Simulation summary

We ran HSE06+D3(BJ) on a 2D slab of WMoS3Se (Cm) (2-layer) and found that its calculated band gap is 1.44 eV. When a (110)-oriented surface of Zr2Ti3Ni2 (C2/m) (14.3 Å thick layer) is calculated with r2SCAN+rVV10, the surface energy is 2.55 J/m2. We ran PBEsol+D3(BJ) on a 2D slab of MgGeO3 (P2_1/m) (1-layer slab) and found that its electron affinity is 3.94 eV. When a (110)-oriented surface of GdCrO4 zircon (5.1 Å thick layer) is calculated with PBEsol, the work function is 4.75 eV. We ran r²SCAN on a hafnium-for-lanthanum substitution (Hf_La) (site 4 of 4) in La4Au3Ag (Pm) (sublattice concentration 1/16) and found that its density of states within about 0.4 eV of the Fermi level is 0.839 states/eV per atom. When Hf4W2Al5Sn (Cm) (short dopant–dopant distance) is calculated with r²SCAN, the density of states within about 0.4 eV of the Fermi level is 0.539 states/eV per atom and the interaction energy of the pair (negative for attraction) is 0.214 eV. When HfTiO4 (I41md) is calculated with PBEsol, the bulk modulus is 220 GPa. When HfTiO4 (columbite-type (alpha-PbO2), disordered cations, Pbcn) is measured, the bulk modulus is 147 GPa (ceramic, 300 K, high-pressure x-ray diffraction). We ran HISS on a silicon-for-germanium substitution (Si_Ge) in ordered V3Sn0.5Ge0.5 (Pm-3) (sublattice concentration 1/4) and found that its density of states within about 0.4 eV of the Fermi level is 0.758 states/eV per atom. We ran r²SCAN on a lead-for-gallium substitution (Pb_Ga) (next to 1 In, 2 S and 1 Se) in a sheet of In3Ga3SSe5 (sublattice concentration 1/9) and found that its substitution energy is 1.37 eV. We ran r2SCAN+D3(BJ)-ATM on ordered Ga0.375Al0.625Sb (R3m) and found that its calculated widest gap near the Fermi level is 0.938 eV and its calculated gap between filled and empty levels is 0.938 eV. When the (100) surface of Zn2AlNO2 (Cmc21) (4.7 Å film) is calculated with N12-SX, the calculated band gap is 3.55 eV. When BiSeI (Pnma) is calculated with WC, the hole mass (harmonic mean over directions) is 1.088 m_e. We ran HSE06 on a (11-20)-oriented surface of MgCuP (P6_3mc) (3.9 Å thick layer) and found that its mean distance to the nearest neighbour is 2.423 Å, its distance between the film's outermost nuclei is 2.155 Å and its shortest distance between two atoms is 2.416 Å. When a chlorine-for-oxygen substitution (Cl_O) (4-fold site) in T′-La2CuO4 (sublattice concentration 1/20) is calculated with PBEsol, the density of states within about 0.4 eV of the Fermi level is 0.106 states/eV per atom. When a (11-20)-oriented surface of Zr4InC2S (P-6m2) (8.4 Å thick layer) is calculated with HISS (remark: doubtful: it includes the strain energy of another functional's geometry), the surface energy is 2.36 J/m2. When a gallium-for-zinc substitution (Ga_Zn) (next to 4 S) in ordered ZnS0.4Te0.6 (I-4m2) (sublattice concentration 1/15) is calculated with PBEsol, the substitution energy is 1.26 eV. When NbCuAl (I4mm) is calculated with PBEsol, the elastic constant C13 is 127.2 GPa, the elastic constant C33 is 210.6 GPa, the elastic constant C44 is 128.2 GPa, the Poisson's ratio (Hill average) is 0.292, the longitudinal speed of sound in a polycrystal is 6.143 km/s and the transverse speed of sound in a polycrystal is 3.330 km/s. When a sheet of BiSb3SeTe5 (Cm) (2 layers) is calculated with r2SCAN+D3(BJ), the cleavage energy is 0.33 J/m2. We ran PET-OMat-S (machine-learned potential) on Zr4TiPt (Amm2) and found that its volume is 20.5 Å³/atom. When a neutral missing titanium atom (v_Ti) (15-fold site) in Ti4Al3 (Cmmm) (28-atom supercell) is calculated with r²SCAN, the density of states within about 0.4 eV of the Fermi level is 0.727 states/eV per atom. We ran RS-DDH on a cadmium-for-thallium substitution (Cd_Tl) in Tl2AlF5 (Cmcm) (sublattice concentration 1/8) and found that its calculated gap between filled and empty levels is 3.300 eV, its net spin moment of the cell is 1 μB and its largest spin moment on one atom is 0.252 μB. When a bismuth-for-hafnium substitution (Bi_Hf) (5-fold site) in Hf3S4Te2 (C2/m) (sublattice concentration 1/9) is calculated with rVV10, the substitution energy is 3.55 eV. When a (110)-oriented surface of KVCl6 (F-43m) (13.6 Å thick layer) is calculated with PBEsol, the electron affinity is 6.36 eV. We ran r²SCAN on the (11-20) surface of In5NP4 (R3m) (6.1 Å film) and found that its surface energy is 0.70 J/m2. We ran B1WC on Al2SeSTe (Cc) and found that its energy of mixing from Al2Se2Te and Al2S2Te in the I41md structure is 0.473 meV/atom. When the (10-10) surface of Zr3RhGa5 (P-62m) (22.9 Å film) is calculated with r²SCAN, the mean distance to the nearest neighbour is 2.614 Å, the distance between the film's outermost nuclei is 21.61 Å and the shortest distance between two atoms is 2.523 Å. We ran r2SCAN+rVV10 on a (110)-oriented surface of RuIr2NiAl4 (P4mm) (4.2 Å thick layer) and found that its density of states within about 0.2 eV of the Fermi level is 0.708 states/eV per atom. When TaSn3S6Se2 (Pm) is calculated with HISS, the calculated band gap is 0.00 eV. When a (110)-oriented surface of Hf2Ti3CN4 (I4mm) (6.5 Å thick layer) is calculated with HSEsol, the work function is 2.63 eV. When a (001)-oriented surface of ThPo2Br2 (C2/m) (13.5 Å thick layer) is calculated with PBEsol, the surface energy is 0.08 J/m2. When Nb8Ru (I4/mmm) is calculated with r2SCAN+SOC (remark: doubtful: it includes the strain energy of another functional's geometry), the formation energy is -0.13 eV/atom. When YScRhPd (Imm2) is calculated with PBEsol, the density of states within about 0.4 eV of the Fermi level is 0.580 states/eV per atom, the shear modulus (Hill average) is 33.89 GPa, the Young's modulus (Hill average) is 93.04 GPa, the energy of mixing from Sc2RhPd and Y2RhPd in the Fm-3m structure is 34.22 meV/atom, the Poisson's ratio (Hill average) is 0.373 and the longitudinal speed of sound in a polycrystal is 4.650 km/s.